DFT results

CoGa3 (P42/mnm)
functional: PBE+D3
volume per atom: 15.3 Å³ per atom
measured: volume 15.33 Å³/atom (diffraction)

Bi<sub>3</sub>ClO<sub>4</sub> (C2/c)
functional: HSEsol
volume per atom: 18.4 Å³ per atom
measured: volume 18.66 Å³/atom (293 K, diffraction)

cubic CaZrO3 (Pm-3m)
functional: MACE-MPA-0 (a learned potential that was trained on PBE), at its own relaxed structure and not DFT's
volume per atom: 14.4 Å³ per atom
measured: volume 12.99 Å³/atom (diffraction)

η-AuSn<sub>4</sub> (Ccce)
functional: DFT-PBE
volume per atom: 26.4 Å³ per atom
measured: AuSn4 (Aea2): volume 24.84 Å³/atom (diffraction)

YAG (yttrium aluminum garnet) (Ia-3d)
functional: rev-vdW-DF2
volume per atom: 10.9 Å³ per atom
measured: volume 10.77 Å³/atom (293 K, diffraction)

GaKSe<sub>4</sub>Sn (I222)
functional: HSE06+D3
volume per atom: 28.9 Å³ per atom

chromous chloride (Pnnm)
functional: DFT-HSE06
volume per atom: 25.1 Å³ per atom
measured: volume 22.88 Å³/atom (diffraction)

wurtzite InN (P63mc)
functional: r²SCAN+rVV10
volume per atom: 15.5 Å³ per atom
measured: volume 15.39 Å³/atom (diffraction)

La<sub>3</sub>S<sub>4</sub> (I-43d)
functional: PBE+D3
volume per atom: 23.0 Å³ per atom
measured: volume 23.52 Å³/atom (diffraction)

inverse Heusler CoFe<sub>2</sub>Ga
functional: MS2
volume per atom: 11.4 Å³ per atom
measured: CoFe2Ga (Fm-3m): volume 11.99 Å³/atom (diffraction)

cubic Laves phase ytterbium dialuminide
functional: r²SCANh
volume per atom: 20.3 Å³ per atom

Na<sub>6</sub>OS<sub>8</sub>Si<sub>3</sub> (P2<sub>1</sub>/c)
functional: DFT-PBEsol
volume per atom: 21.8 Å³ per atom

Eu<sub>3</sub>In<sub>2</sub>P<sub>4</sub> (Pnnm)
functional: DFT-PBEsol
volume per atom: 23.6 Å³ per atom
measured: volume 25.59 Å³/atom (90 K, diffraction)

copper oxysulfate (C2/m)
functional: vdW-DF3-opt2
volume per atom: 12.0 Å³ per atom
measured: volume 11.94 Å³/atom (diffraction)

hardystonite (Ca<sub>2</sub>O<sub>7</sub>Si<sub>2</sub>Zn)
functional: DFT (LDA)
volume per atom: 12.1 Å³ per atom
measured: volume 12.80 Å³/atom (diffraction)

NiAs-type PtSn (P6<sub>3</sub>/mmc)
functional: r²SCAN+rVV10
volume per atom: 20.1 Å³ per atom
measured: volume 19.78 Å³/atom (diffraction)